DFT results

According to PBE, Fe2 Ni1 V1 in No. 166 has a lattice parameter along the a axis of 5.030 angstrom and a cell length c of 18.83 angstrom.

According to r2SCAN, IrPtGe2 in Pmn21 (-1.6% biaxial strain in the (001) plane) has a lattice parameter along the a axis of 3.623 angstrom, a cell length b of 5.463 angstrom, a cell length c of 6.340 angstrom, a ρ_calc of 14.10 g/cm3, a mean nearest-neighbour distance of 2.466 angstrom and a d_min(Ir–first shell) of 2.480 angstrom.

At the PBEsol level, Cu2CoSnSe4 in Fmm2 shows a lattice parameter along the a axis of 7.915 angstrom, a cell length b of 7.973 angstrom, a cell length c of 11.06 angstrom, a ρ_calc of 5.907 g/cm3, a mean nearest-neighbour distance of 2.370 angstrom and a d_min(Sn–first shell) of 2.634 angstrom. As measured, Cu2CoSnSe4 (tetragonal, I-42m) has a density of 5.6699 g/cm³ (X-ray density).

According to PBE, Cr1 N3 Sr3 in No. 176 (+2% axial strain in the [1-100] direction) has a lattice parameter along the a axis of 7.940 angstrom, a cell length c of 5.209 angstrom, a ρ_calc of 4.209 g/cm3, a mean nearest-neighbour distance of 2.127 angstrom, a d_min(Cr–first shell) of 1.724 angstrom and a longest center-to-vertex distance in the Cr coordination polyhedron of 1.728 angstrom. As measured, unstrained Cr1 N3 Sr3 (P63/m) has a = 7.724, c = 5.249 Å (single crystal, single-crystal X-ray diffraction).

At the PBEsol level, Al2 In1 Sb3 in No. 156 shows a lattice parameter along the a axis of 4.443 angstrom, a cell length c of 10.88 angstrom, a ρ_calc of 4.765 g/cm3, a mean nearest-neighbour distance of 2.691 angstrom, a d_min(In–first shell) of 2.770 angstrom and a longest center-to-vertex distance in the In coordination polyhedron of 2.815 angstrom.

According to PBEsol, Ag2 Co5 Cu1 in No. 156 (-1.5% equibiaxial strain in (0001)) has a lattice parameter along the a axis of 2.545 angstrom, a cell length c of 17.06 angstrom, a ρ_calc of 9.961 g/cm3, a mean nearest-neighbour distance of 2.465 angstrom, a d_min(Co–first shell) of 2.391 angstrom and a longest center-to-vertex distance in the Co coordination polyhedron of 2.751 angstrom.

At the PBE level, ordered In0.5Ga0.5N in No. 115 shows a lattice parameter along the a axis of 3.380 angstrom, a cell length c of 4.842 angstrom, a ρ_calc of 6.380 g/cm3, a mean nearest-neighbour distance of 2.041 angstrom, a d_min(N–first shell) of 1.999 angstrom and a longest center-to-vertex distance in the N coordination polyhedron of 2.165 angstrom.

At the PBEsol level, ordered W0.5Mo0.5Ge0.5Si1.5 in No. 38 shows a lattice parameter along the a axis of 4.563 angstrom, a cell length b of 4.560 angstrom, a cell length c of 7.908 angstrom, a ρ_calc of 8.812 g/cm3 and a mean nearest-neighbour distance of 2.604 angstrom.

According to PBE, IrPt7Si8 in Pm has a lattice parameter along the a axis of 5.603 angstrom, a cell length b of 7.239 angstrom, a cell length c of 6.003 angstrom, a ρ_calc of 12.16 g/cm3, a mean nearest-neighbour distance of 2.431 angstrom and an angle between the a and c axes of the conventional cell of 90.22 °.

At the PBEsol level, a 2D sheet of Hf1 Se4 V1 (uniaxial strain ε_xx = +1%, x ∥ shortest lattice vector) shows a lattice parameter along the a axis of 3.549 angstrom, a cell length b of 6.091 angstrom, a mean nearest-neighbour distance of 2.542 angstrom, a separation of the outermost nuclei along the surface normal of 3.215 angstrom, a d_min(Hf–first shell) of 2.627 angstrom and a longest center-to-vertex distance in the Hf coordination polyhedron of 2.630 angstrom.

According to PBEsol, Ge2BiSb3Te8 in C222 has a lattice parameter along the a axis of 8.563 angstrom, a cell length b of 11.98 angstrom, a cell length c of 8.524 angstrom, a ρ_calc of 6.607 g/cm3 and a mean nearest-neighbour distance of 2.966 angstrom.

According to PBEsol, CaAl2HfO6 in Imm2 (at 12 GPa) has a lattice parameter along the a axis of 5.106 angstrom, a cell length b of 7.238 angstrom, a cell length c of 5.093 angstrom, a ρ_calc of 6.502 g/cm3, a mean nearest-neighbour distance of 1.906 angstrom and a d_min(Hf–first shell) of 2.050 angstrom.